Calculated properties

Q: What does GGA-PBEsol give for a neutral Si vacancy in SrCaSi (space group F-43m) (24-atom cell) (remark: doubtful)?
A: The net spin moment of the cell is 0.500 μB and the largest spin moment on one atom is 0.013 μB.

Task: estimate the TASK result for the (110) surface of Mg2C (space group Fm-3m) (7.7 Å film).
Answer: ionization energy 3.65 eV

Q: What does rVV10 give for a sheet of CaI2 (space group R-3m) (2 layers)?
A: The cleavage energy is 0.23 J/m².

Task: estimate the SCAN+rVV10 result for BaSr₂Sc₂O₆ (space group I4/mmm, No. 139).
Answer: hole mass (harmonic mean over directions) 1.356 m_e

Q: What does r²SCAN give for a lead-for-indium substitution (Pb_In) (next to 8 In and 4 Y) in YScIn₆ (space group P4/mmm, No. 123) (1 in 24)?
A: The density of states within about 0.4 eV of the Fermi level is 0.405 states/eV per atom.

Q: What does HSE give for a neutral zirconium-on-magnesium antisite defect (Zr_Mg) (site 4 of 5) in CaMg₁₄Zr (space group P4/mmm, No. 123) (32-atom cell)?
A: The density of states within about 0.4 eV of the Fermi level is 0.490 states/eV per atom.

Task: estimate the r2SCAN+rVV10 result for the (010) surface of La2MnNiO6 (space group P21/c) (5.4 Å film).
Answer: ionization energy 5.25 eV

Task: estimate the HSE result for a mercury-for-indium substitution (Hg_In) (site 1 of 3) in Cu₄In₃AlSe₈ (space group P1, No. 1) (1 in 6).
Answer: theoretical widest gap near the Fermi level 1.005 eV and theoretical gap between filled and empty levels 0.000 eV
Measurements on CuIn0.75Al0.25Se2 (alloy, I-42d) find a band gap of 1.2 eV (film, optical transmission).

Task: estimate the PET-OMAD-S (machine-learned potential) result for Mg₄La₂AuAg (space group Amm2, No. 38) (remark: without LO-TO splitting).
Answer: highest zone-center phonon 240 cm⁻¹

Task: estimate the r²SCAN result for MgHgTeSe (space group Pm, No. 6).
Answer: bulk modulus 43 GPa

Task: estimate the WC result for YAgAl (space group P6̄2m, No. 189).
Answer: theoretical band gap 0.00 eV

Q: What does HSE give for a (100)-oriented surface of Ti₅WGe₂Si₂ (space group Cmmm, No. 65) (3.5 Å film)?
A: The theoretical band gap is 0.00 eV.